First-principles data

rVV10 run on Se2 Te2 Ti1 Zr1 in P2/m, No. 10 finished: atomic volume = 27.2 Å3/atom
r2SCAN run on Co1 Ir2 Ni3 Pd2 Si4 in Fmm2, No. 42 finished: atomic volume = 12.3 Å3/atom
GAM run on BaSr2S3 in C2/c finished: atomic volume = 30.2 Å3/atom
r2SCAN run on BaSr3N2FBr in P2/m finished: atomic volume = 22.8 Å3/atom
r2SCAN run on Sc2ZrCoCu2Al3 in Amm2 finished: atomic volume = 16.3 Å3/atom
r2SCAN+D3(BJ)-ATM run on B1 Pd6 Zn2 in Fm-3m, No. 225 finished: atomic volume = 13.9 Å3/atom
r2SCAN run on ScAu in Pm-3m finished: atomic volume = 19.3 Å3/atom [expt.: volume 19.14 Å³/atom (diffraction)]
PBEsol run on Nb2 Sn3 in Cmce, No. 64 finished: atomic volume = 20.9 Å3/atom
r2SCAN run on In2Ga3P4As in Cm finished: atomic volume = 22.8 Å3/atom
PBEsol run on Cd1 Hg4 S3 Se1 Te1 in C222, No. 21 finished: atomic volume = 27.6 Å3/atom
SevenNet-0 (machine-learned potential) run on Bi1 Se4 Tl5 in C2/m, No. 12 finished: atomic volume = 34.9 Å3/atom
PET-MAD-S 1.6 (machine-learned potential) run on S4 Sc1 Y4 in I4/m, No. 87 finished: atomic volume = 22.4 Å3/atom
HSE06 run on La1 Li2 O4 Sb1 in Imma, No. 74 finished: atomic volume = 13.8 Å3/atom
r2SCAN+rVV10 run on Ni6SiS2 in I4mm finished: atomic volume = 11.8 Å3/atom
r2SCAN run on Mg5 S6 Sr1 in C2/m, No. 12 finished: atomic volume = 19.2 Å3/atom
PBEsol run on Mn5Ir in P-62m finished: atomic volume = 11.0 Å3/atom
HSE12s+SOC run on Ta4Nb2Mo in Cmmm finished: atomic volume = 18.0 Å3/atom
r2SCAN+D3(BJ) run on Cl1 S1 Sc1 in Pmmn, No. 59 finished: atomic volume = 22.9 Å3/atom
SevenNet-l3i5 (machine-learned potential) run on Hf2 N6 Y1 Zr3 in C2/m, No. 12 finished: atomic volume = 12.4 Å3/atom
r2SCAN run on Au2 Ca2 Ga2 Mg1 Zn3 in C2, No. 5 finished: atomic volume = 19.8 Å3/atom
HSE06 run on MgLa2SiO6 in I4/m finished: atomic volume = 11.0 Å3/atom
MACE-MPA-0 (machine-learned potential) run on Ge4 Ni4 Zr3 in Immm, No. 71 finished: atomic volume = 15.3 Å3/atom
PET-OMAD-S (machine-learned potential) run on Ag1 Cu1 Pt3 W1 in I4/mmm, No. 139 finished: atomic volume = 14.7 Å3/atom
r2SCAN run on Ge1 Pt1 S1 in Pca2_1, No. 29 finished: atomic volume = 17.1 Å3/atom